First-principles data

HSE06@PBE gives a 2D form of NbTaIn2P4Cl4 (remark: doubtful) an EA of 5.57 eV.

GFN1-xTB (tight binding) predicts that Al3Ga3P5As [P3m1, no. 156] has a bulk elastic modulus of 61 GPa.

DFT (PBEsol) predicts that MgCd3S2Se2 [Cm] has a unit cell dimension a of 13.88 Å, a lattice constant b of 4.192 Å, a cell parameter along the c axis of 7.236 Å, a density of 4.677 g/cm³, a ⟨dNN⟩ of 2.515 Å and a β (conventional cell) of 100.1 °.

DFT (PBE) predicts that MgZn3O4 [P-43m] (-3% uniaxial strain along [001]) has a ΔE vs. the undeformed cell of 1.925 meV per atom and a σ_uniaxial (tensile > 0) of -1.531 GPa.

DFT (PBEsol) predicts that a 2D form of SnZrS4 has a unit cell dimension a of 3.628 Å, a lattice constant b of 6.379 Å, a ⟨dNN⟩ of 2.547 Å and a thickness between the outermost atoms of 2.932 Å.

r2SCAN meta-GGA gives 1T-platinum diselenide a density of states within about 0.2 eV of the Fermi energy of 0.194 states/eV per atom.

r2SCAN meta-GGA gives B2NSb [P3m1, no. 156] ((0001) biaxial strain, ε∥ = +2%, ε⊥ = 0) a D(EF) of 0.204 states/eV per atom.

PBEsol0 gives PdPtCs4 [R-3m, no. 166] a theoretical minimum direct band gap of 1.909 eV.

DFT (PBEsol) gives ordered Mg0.6Zn0.4O [R-3m, no. 166] (uniaxial [1-100] strain of -2%) a ΔE vs. the undeformed cell of 3.177 meV per atom and a σ_uniaxial (tensile > 0) of -5.411 GPa.

PBE+U predicts that Co3WLi2O8 [Cc, no. 9] has a largest atomic spin magnetic moment of 3.010 μ_B.

MACE-MPA-0+D3(BJ) (machine-learned potential) gives TiSnPb2O6 [P4/mmm, no. 123] an average volume per atom of 13.0 Å³/atom.

PBE+U predicts that Ca4EuNi5 [P21/m] has an E_f of -0.13 eV/atom.

PBE+U gives H4CuO2Cl2 [C2/m, no. 12] (remark: not the ground state) a magnetic moment of 0.11 μ_B/atom.

DFT (PBEsol) gives Ba2ZrPbO6 [P4/mmm] (+1% uniaxial strain along [001]) an avg. transverse strain εT of -0.210 %.

Stillinger-Weber (force field) gives Cd2SSe [P3m1] (+1.5% uniaxial strain along [11-20]) an average volume per atom of 26.4 Å³/atom.

WC gives argutite (germanium dioxide) a theoretical bandgap of 1.46 eV. Measurements on it find a band gap of 4.68 eV (rutile).

DFT (PBE) gives a 2D form of ordered Hf0.5Ti0.5Se2 (biaxial in-plane strain ε = +0.75%) an EA of 5.31 eV.

DFT (PBEsol) predicts that Ga2AlNAs2 [P3m1] (remark: without LO-TO splitting) has an ω_max(Γ) of 549 cm^-1.

DFT (PBEsol) gives L10 NiFe [P4/mmm] (at 3 GPa) (remark: without LO-TO splitting) an ω_max(Γ) of 308 cm^-1.

DFT (PBE) predicts that FeB-type HfSi [Pnma] has a unit cell dimension a of 6.898 Å, a lattice constant b of 3.792 Å, a cell parameter along the c axis of 5.245 Å, a density of 10.00 g/cm³, a ⟨dNN⟩ of 2.590 Å and a minimum nearest-neighbour distance for Hf of 2.709 Å. In experiments on HfSi (Pnma), a = 6.889, b = 3.772, c = 5.223 Å (diffraction, on the paper's own axes) and the density is 10.28 g/cm³ (X-ray).

PET-OMat-S (machine-learned potential) predicts that Zn3Cd3S5Se [P3m1, no. 156] (uniaxial [11-20] strain of +2%) has a ΔE vs. the undeformed cell of 1.767 meV per atom and a σ_uniaxial (tensile > 0) of 1.173 GPa.

DFT (PBEsol) predicts that InAlGa2As2Bi2 [Pm, no. 6] (applied [001]–[010] shear of +1.2%) has a ΔE vs. the undeformed cell of 0.306 meV per atom and a τ of 0.283 GPa.

DFT (PBEsol) predicts that a sheet of CoCrCl6 (+1% uniaxial strain along a shortest lattice vector) has an EA of 5.36 eV.

r2SCAN meta-GGA predicts that sodium carbonate (Na2CO3) [C2/m, no. 12] (remark: without LO-TO splitting) has an ω_max(Γ) of 1458 cm^-1. When Na2CO3 (C2/m) is measured, the highest zone-centre phonon is 1425 cm⁻¹ (film, 80 K, infrared absorption).

DFT-LDA predicts that Mn2LaGe2 [I4/mmm, no. 139] (-1.5% equibiaxial strain in (001)) has an average volume per atom of 16.8 Å³/atom.

DFT-LDA gives ordered Sn0.6Ge0.4 [P4/mbm, no. 127] (uniaxial [110] strain of -0.5%) an average volume per atom of 22.9 Å³/atom.

PBE+D3(BJ) predicts that ordered WS0.75Se1.25 [P3m1, no. 156] (+1.5% equibiaxial strain in (0001)) has an average volume per atom of 19.3 Å³/atom.

HSE06@PBE predicts that GaBiO3 [I4/mcm, no. 140] has a theoretical minimum direct band gap of 2.719 eV.

PET-OMAD-S+D3(BJ) (machine-learned potential) predicts that NaLiTaNbO6 [R3] (-0.8% biaxial strain in the (0001) plane) has an average volume per atom of 10.9 Å³/atom.

optB88-vdW gives Sn8SSe3Te4 [C2/m] (on the lattice of Pb8SSe3Te4) a theoretical bandgap of 0.17 eV.

DFT (PBEsol) gives ordered Ge2.5Si0.5N4 [Pm, no. 6] (uniaxial [010] strain of +1%) an average volume per atom of 12.1 Å³/atom.

WC gives Ag4NaBr5 [C2/m, no. 12] (+0.8% equibiaxial strain in (001)) (remark: doubtful) an orientationally averaged effective hole mass (harmonic average) of 0.655 m_0.